DFT results

* barium nickel tantalate in P-3m1: DFT-HSE06 calculated electronic band gap 4.93 eV
* SnZnCu₂SeS₃ in Cm: DFT-HSE06 calculated electronic band gap 1.00 eV
* Hf₇Ca₂O₁₆ in R-3: HSE06 with spin-orbit coupling calculated electronic band gap 5.97 eV
* Ge₃TeSe₂ in P3m1: DFT-HSE06 calculated electronic band gap 0.70 eV
* KNaTeO3 in P-3: DFT-HSE06 calculated electronic band gap 4.70 eV
* InBiS₃ in Pnma: DFT-HSE06 calculated electronic band gap 2.17 eV; vs experimental value: InBiS3 (Pnma): band gap = 1.3 eV (film, 500 nm, optical absorption)
* o-zirconium(IV) nitride: HSE06 with spin-orbit coupling calculated electronic band gap 1.97 eV; vs experimental value: band gap = 1.8 eV (optical absorption)
* V₂Si₂O₇ in Fd-3m: DFT-HSE06 calculated electronic band gap 3.66 eV
* Zr3SiO8 in I-42m: DFT-HSE06 calculated electronic band gap 5.66 eV
* InRu₄Zr₃ in Im-3m: DFT-r2SCAN calculated electronic band gap 0.00 eV
* rubidium ditungstate in P2₁/c: an optimally tuned hybrid with spin-orbit coupling calculated electronic band gap 4.68 eV
* Hf₇Ba₂O₁₆ in R-3: DD-r²SCANH with spin-orbit coupling calculated electronic band gap 6.58 eV